Calculated properties

Experiment gives Cs3AlF6 (Fm-3m) a volume of 20.26 Å³/atom (diffraction). With GGA-PBEsol, we obtain for Cs3AlF6 (space group I4/mmm) a volume per atom of 20 Å³ per atom. Calculations on Ge2Bi2S5 (space group P-3m1) (biaxial ε∥ = +1.2%, (0001) plane) with DFT-LDA yield a volume per atom of 22 Å³ per atom. When unstrained Ag2ZnSiO4 (Pc) is measured, the volume is 12.98 Å³/atom (diffraction). With r²SCAN, we obtain for Ag2ZnSiO4 (space group Pc) (+1% biaxial strain in the (010) plane) a volume per atom of 13 Å³ per atom. With r2SCAN+rVV10, we obtain for CrMoCN (space group P3m1) (biaxial ε∥ = -1%, (0001) plane) a volume per atom of 9 Å³ per atom.